Simulation summary

r²SCAN+rVV10 run on RuPd3P5 (P63/mmc) finished: average volume per atom = 16.4 A^3/atom
AFQMC on the volume (with the RPA's size correction) run on AuSbSr2 (Fm-3m, no. 225) finished: B_0 (AFQMC) = 46 GPa, V_0 (AFQMC) = 30.00 A^3/atom, ΔV/V (AFQMC − DFT) = -0.2 %
r2SCAN run on Al2O5Rh (Pnnm, no. 58) finished: average volume per atom = 11.8 A^3/atom
r²SCAN+rVV10 run on Hg2S3Zn (Pc, no. 7) finished: formation energy per atom = -0.41 eV atom⁻¹
HSE06 run on CuBS2 (C222) finished: computed minimum direct band gap = 2.83 eV; vs expt.: CuBS2 (I-42d): band gap 3.61 eV (powder, UV-Vis diffuse reflectance)
r²SCAN+rVV10 run on Rb3SeS2 (P-62m) finished: average volume per atom = 35.3 A^3/atom
r²SCAN+rVV10 run on InMo2N5Th (P3, no. 143) finished: volumetric mass density = 8.94 g/cc, decomposition energy (negative if stable) = 113 meV atom⁻¹, cohesive energy = 5.81 eV atom⁻¹, N(E_F) = 0.10 per eV per atom
diffusion Monte Carlo on cohesion (with LDA's fixed nodes, against r²SCAN) run on B11PSi2 (Cm, no. 8) finished: change in cohesive energy on going from DFT to diffusion QMC = -0.14 eV atom⁻¹
r2SCAN run on InO5TiY (C2/m, no. 12) finished: formation energy per atom = -3.07 eV atom⁻¹
r2SCAN run on CdAs (Pbca), (210) surface finished: surface energy σ = 0.56 J m-2
r²SCAN+rVV10 run on GeTe3W (P-1, no. 2) finished: volumetric mass density = 7.68 g/cc, decomposition energy (negative if stable) = 10 meV atom⁻¹, cohesive energy = 4.08 eV atom⁻¹, N(E_F) = 0.07 per eV per atom
r2SCAN run on Ca5P4V (R-3m, no. 166) finished: volumetric mass density = 2.15 g/cc, decomposition energy (negative if stable) = 303 meV atom⁻¹, cohesive energy = 3.83 eV atom⁻¹
r²SCAN+U run on copper cobaltite (CuCo2O4) (I41/amd, no. 141) finished: formation energy per atom = -1.10 eV atom⁻¹
r2SCAN run on AsFeGe2Ni2(101) surface (Pnma, no. 62) finished: electron work function = 4.79 eV
r2SCAN run on BaAl2O3(TeO3) (Pmn21) finished: volumetric mass density = 3.30 g/cc, decomposition energy (negative if stable) = 124 meV atom⁻¹, cohesive energy = 5.44 eV atom⁻¹
r²SCAN+U+rVV10 run on F6NiPd2 (Pbca, no. 61) finished: formation energy per atom = -1.69 eV atom⁻¹
r2SCAN run on ordered Ta0.5Nb0.5Os4 (Amm2, no. 38) finished: G = 164 GPa, Young's modulus E = 426 GPa
r2SCAN run on alpha-NbO2 (I41/a), (100) surface finished: surface energy σ = 1.03 J m-2
r²SCAN+rVV10 run on Cs10MoAs14O3SI2 (P1) finished: volumetric mass density = 4.13 g/cc, decomposition energy (negative if stable) = 28 meV atom⁻¹, cohesive energy = 3.28 eV atom⁻¹
r2SCAN run on Cr2GeHfSe6 (Fdd2, no. 43) finished: volumetric mass density = 6.03 g/cc, decomposition energy (negative if stable) = 64 meV atom⁻¹, cohesive energy = 4.11 eV atom⁻¹
r2SCAN run on Ti2Nb7WTe4Se12 (P-6m2), (0001) surface, another cut finished: surface energy σ = 0.59 J m-2
r2SCAN run on AlLa2N5W (Ima2, no. 46) finished: average volume per atom = 13.6 A^3/atom
r²SCAN+U run on cobalt sesquioxide (Co2O3) (C2/m, no. 12) finished: computed minimum direct band gap = 1.39 eV
r2SCAN run on B2MoO6 (C2, no. 5) finished: volumetric mass density = 3.65 g/cc, decomposition energy (negative if stable) = 71 meV atom⁻¹, cohesive energy = 6.16 eV atom⁻¹
constrained RPA (on r²SCAN's bands without spin) run on BrCoI (I212121, no. 24), bands: r2scan finished: Hubbard parameter U of the frontier d bands in the constrained random-phase approximation = 4.3 eV, intra-atomic exchange parameter J_cRPA for the frontier d states = 0.46 eV, U/W (cRPA, frontier d bands) = 2.23, ratio of the intersite electron-transfer energy cost to the hopping-induced orbital broadening = 3.40
PBEsol+DMFT at 600 K, paramagnetic run on As2Ba3Fe2O5Sc2 (I4/mmm, no. 139), double counting: following, bands: pbesol, kelvin: 600 finished: PM-state E_gap (DMFT) = 0.0 eV, long-lived local magnetic moment (DMFT) = 3.40 Bohr magnetons, equal-time local moment from DMFT = 3.51 Bohr magnetons
HSE06 run on Fe3O6Sr2Te (I4/mmm, no. 139) finished: formation energy per atom = -2.04 eV atom⁻¹
r2SCAN run on Au4La2O2Ti (Cmcm, no. 63) finished: formation energy per atom = -1.72 eV atom⁻¹
r²SCAN+U run on CdCuFeO5Sn (Pmn21, no. 31) finished: G = 43 GPa, Young's modulus E = 118 GPa
r²SCAN+U+rVV10 run on Mn(O2)(OH)2·4H2O (C2/c, no. 15) finished: computed minimum direct band gap = 1.74 eV
r2SCAN run on In3O3Y (P3m1, no. 156) finished: formation energy per atom = -2.01 eV atom⁻¹
r²SCAN+DMFT at 600 K with a fixed double counting, paramagnetic run on AuPdV (Pmmn, no. 59), double counting: fixed, bands: r2scan, kelvin: 600 finished: PM-state E_gap (DMFT) = 0.0 eV, DMFT long-time local moment along one axis in the paramagnetic state, maximum over sites = 0.97 Bohr magnetons, largest unscreened (instantaneous) local moment along one axis within DMFT = 2.21 Bohr magnetons